Simulation summary

When KCr2F7 (Imma) is calculated with r2SCAN+U, the calculated least direct gap is 2.92 eV. We ran r2SCAN+rVV10 on Cs2Cu2TiSe4 (P42/mcm) and found that its shear modulus is 21 GPa and its Young's modulus is 53 GPa. We ran HSE06 on fluorite zirconium oxide and found that its calculated least direct gap is 5.43 eV and its density is 6.28 g/cm³. Measurements on it find a density of 5.89 g/cm³ (cubic, single crystal, synthetic gem cubic zirconia). Measurements on ZrO2 (monoclinic, P21/c) find a smallest direct gap of 5.3 eV (electron energy loss spectroscopy). We ran r2SCAN+U+rVV10 on CdCrF5 (Immm) and found that its largest atomic moment is 2.38 μB, its magnetisation is 0.00 T and its lead of parallel spins over the best other order is -18 meV per magnetic atom. When KClO4 (I41/a) is calculated with PBE, the energy of formation is -0.62 eV/atom. Measurements on KClO4 (Pnma) find a formation enthalpy of -433 kJ/mol (298 K). We ran r²SCAN on CrVN2 (P4/mmm) and found that its net moment is 0.32 μB/atom. We ran r²SCAN on thallium(I) orthovanadate (Imm2) and found that its density is 7.68 g/cm³ and its cohesive energy is 4.46 eV/atom. We ran r2SCAN+U+rVV10 on titanium(III) oxide chloride (Pmmn) and found that its volume is 17.1 Å³/atom. When TiOCl (Pmmn) is measured, the volume is 17.06 Å³/atom (diffraction). When KNaCoN (Pmmm) (double counting: following, kelvin: 600) is calculated with PBEsol+DMFT at 600 K, paramagnetic, the paramagnet's gap by DMFT is 0.0 eV, the paramagnet's largest lasting local moment along one axis by DMFT is 1.7 μB and the largest instantaneous local moment along one axis by DMFT is 1.99 μB. We ran r²SCAN on Fe3Br6Cl2 (P1) and found that its energy of formation is -0.78 eV/atom. When MgRh3 (I4/mmm) is calculated with r²SCAN, the volume is 14.2 Å³/atom. We ran r2SCAN+U on LaCrTeO6 (P312) and found that its net moment is 0.00 μB/atom. We ran r²SCAN on NaPtAs (P4/nmm) and found that its energy of formation is -0.43 eV/atom. When AgCrSe2 (R3m) is calculated with r²SCAN, the largest atomic moment is 3.04 μB, the magnetisation is 0.43 T and the lead of parallel spins over the best other order is 16 meV per magnetic atom. Experiment gives AgCrSe2 (hexagonal delafossite-type, polar R3m) an ordered moment of 2.53 μB (for Cr, 1.5 K, neutron powder diffraction) and a saturation moment per atom of 0.7 μB (single crystal, in a saturating field, pulsed-field magnetization). When TaNi3Al2 (P-3m1) is calculated with r²SCAN, the energy of formation is -0.51 eV/atom. We ran r2SCAN+rVV10 on Li2HfI6 (C2) and found that its density is 5.11 g/cm³ and its cohesive energy is 3.24 eV/atom.